First-principles data

Formula  Symmetry  Case  expt.  Functional  Remark  Result
NaCl-type sodium hydride  -  point defect Mg(Na), 1 in every 16 substituted  -  optB88-vdW  doubtful: it includes the strain energy of another functional's geometry  substitution energy E_sub 1.6 eV
(0001) MgCuO3 surface  R-3  9.1-Å-thick slab  -  GGA-PBE  -  VBM depth below vacuum 7.4 eV
Cd4S2SeTe  R3m  -  -  MACE-MPA-0 (machine-learned potential)  -  elastic stiffness coefficient c44 11.81 GPa
ordered Hf0.75Zr0.25O2  P-42m  point defect Va(Zr) (q = 0), supercell size: 48 atoms  -  revPBE  -  computed width of the largest electronic gap close to EF 3.678 eV; computed E_gap (HOMO-LUMO) 3.678 eV
Mo3S4Te2  -  neutral S vacancy (site 1 of 4) in a sheet, 27-atom cell  -  GGA-PBEsol  -  vertical distance between the top and bottom atoms 3.581 Å; avg. 1NN radial relaxation around the defect (+ outward, − inward) -0.031 Å; maximum host-atom displacement Δr_max 0.086 Å
ScCdInO4  R3m  (11-20) surface, 3.5 Å film  -  MACE-MPA-0 (machine-learned potential)  -  surface energy 0.7 J/m2
SnGeSi  P3m1  point defect O(i) (q = 0), supercell size: 24 atoms  -  r²SCAN  -  maximum host-atom displacement Δr_max 0.523 Å
NiAl7  P-1  neutral Al vacancy (next to 11 Al and 1 Ni), 32-atom cell  -  GGA-PBE  -  N(E) within ~0.4 eV of EF 0.429 states/eV per atom
PtNiGe  Pmmn  (100) surface, 5.6 Å film  -  PET-OMat-S (machine-learned potential)  -  surface energy 1.1 J/m2
(101) HfWO4 surface  P4/mmm  11.5-Å-thick slab  -  GGA-PBE  -  electron work function 3.9 eV
(11-20) ordered CdSe0.5Te0.5 surface  P3m1  8.8-Å-thick slab  -  LDA  -  CBM depth below vacuum 4.3 eV
Al2PAs  Pmn21  -  -  GW (G0W0@PBEsol)  -  computed bandgap 2.0 eV
4H-germanium  -  -  Ge (Fd-3m): volume = 22.64 Å³/atom (298 K, diffraction)  GGA-PBEsol  -  V/N 23 Å3/atom
Ta8C5  R-3m  -  -  BLYP  -  N(E) within ~0.4 eV of EF 0.443 states/eV per atom
ordered Ga0.8Al0.2P  I-4  -  -  PBE+D3  -  direction-averaged hole mass mh (harmonic mean) 0.230 m0
AgLiTaNbO6  R3  -  -  MACE-MPA-0 (machine-learned potential)  -  V/N 12 Å3/atom
monoclinic indium(II) selenide  -  -  InSe (phase not stated): formation enthalpy = -120 kJ/mol, or -0.622 eV/atom  LDA  doubtful: it includes the strain energy of another functional's geometry  ΔHf -0.5 eV/atom
Ge5Si9  C2  point defect Va(Ge) (q = 0) (site 1 of 3), 28-atom simulation cell, Si-rich chemical potentials  -  WC  doubtful: it includes the strain energy of another functional's geometry  energy of formation 3.6 eV
ordered LiCl0.75Br0.25  Cmmm  point defect Te(Br), 1 in every 4 substituted  -  LDA  -  computed width of the largest electronic gap close to EF 3.865 eV; computed E_gap (HOMO-LUMO) 0.000 eV
ScInGeSiO7  P1  -  -  GGA-PBEsol  -  direction-averaged hole mass mh (harmonic mean) 2.012 m0; ΔE_mix vs. Cm In2GeSiO7 and Cm Sc2GeSiO7 2.440 meV per atom
ZrTiN  Pmn2_1  -  -  PET-OMat-S (machine-learned potential)  -  V/N 14 Å3/atom
Lu4IrCuZn2  R-3m  -  -  r²SCAN  -  V/N 20 Å3/atom
ordered AlAs0.5Sb0.5  R3m  point defect Se(Sb), 1 in every 7 substituted  -  GGA-PBEsol  -  substitution energy E_sub -0.5 eV
ordered Ge0.4Si0.6  C2/m  point defect Sb(Ge) (next to 3 Ge and 1 Si), 1 in every 12 substituted  -  SevenNet-0 (machine-learned potential)  -  substitution energy E_sub 0.5 eV